## rock-salt PbSe [Fm-3m]
DFT-r2SCAN results
shear modulus (Hill average): 30.46 GPa
Young's modulus (Hill average): 76.86 GPa
elastic constant C11: 133.8 GPa
elastic constant C12: 13.68 GPa
elastic constant C44: 18.64 GPa
observed: shear modulus 25.3 GPa (rock salt, ultrasonic sound velocity), Young's modulus 65.2 GPa (300 K, from measured sound speeds, ultrasonic pulse-echo), C11 123.7 GPa (300 K), C12 19.8 GPa (rock salt, 195.8 K), C44 16.42 GPa (rock salt, 195.8 K)